Computed values

According to PBEsol, AlCu$_2$Ir in I4/mmm, no. 139 has a V/N of 12.7 Å3/atom.
At the TASK level, MgAl2SnO6 in R3 (+1.5% biaxial strain in the (0001) plane) shows a computed bandgap of 4.85 eV.
According to PBEsol+DMFT, RhNaS$_2$ in R-3m, no. 166 has a maximum dynamically screened moment of a d shell in the paramagnetic state of 0.000 μ_B and a largest unscreened (instantaneous) d-shell local moment of 1.159 μ_B.
At the PET-OMat-S (machine-learned potential) level, ZrMgN$_2$ in R-3m, no. 166 (ε$_{biax}$ = -1% in the (0001) plane) shows a ΔE vs. the undeformed cell of 3.536 meV atom⁻¹ and an average in-plane stress (tensile positive) of -4.920 GPa.
At the BEEF-vdW level, stannite SnZnAg$_2$Te$_4$ shows a formation energy per atom of -0.21 eV per atom.
According to HISS, MnScAsO in P4/nmm, no. 129 (ε$_{biax}$ = +1% in the (001) plane) has a net magnetic moment μ of 1.19 μB/atom.
At the HISS level, Cu$_2$Sc$_2$S$_2$TeSe in Cm, no. 8 shows a m$_h$* (harmonic average over directions) of 0.321 m_e.
According to non-SCC DFTB (tight binding), pyrite-type SiO$_2$ in Pa-3, no. 205 (at a pressure of 1.5 GPa) (remark: without LO-TO splitting) has a highest Γ-point phonon frequency of 898 cm⁻¹. In experiments on SiO2 (rutile (stishovite), P42/mnm) at ambient pressure, the highest zone-centre phonon is 967 cm⁻¹ (Raman scattering).
At the r2SCAN level, Au$_2$Pt$_3$ in P-3m1, no. 164 (ε$_{biax}$ = +3% in the (11-20) plane) shows an electronic density of states near the Fermi level (within about 0.2 eV) of 0.839 states/eV per atom, a ΔE vs. the undeformed cell of 25.19 meV atom⁻¹ and an average in-plane stress (tensile positive) of 8.509 GPa.
According to HSE06, BaCa3SbTe2Cl in Immm (remark: doubtful: the cell and its end members may not have kept one structure) has a Ba$_4$SbTe$_2$Cl–Ca$_4$SbTe$_2$Cl mixing energy (I4/mmm endmembers as reference) of 30.33 meV atom⁻¹.
At the HSE06 level, AgRh$_2$Zr in P4/mmm, no. 123 shows a C$_{13}$ of 159.0 GPa, a C$_{33}$ of 281.2 GPa, a C$_{44}$ of 109.9 GPa, a ν$_{VRH}$ of 0.301, an aggregate compressional wave velocity V$_P$ of 5.363 km/s and a transverse acoustic velocity v$_T$ in polycrystalline form of 2.860 km/s.
At the EV93 level, PbMg2H6 in P4/mmm shows a computed minimum direct band gap of 3.393 eV.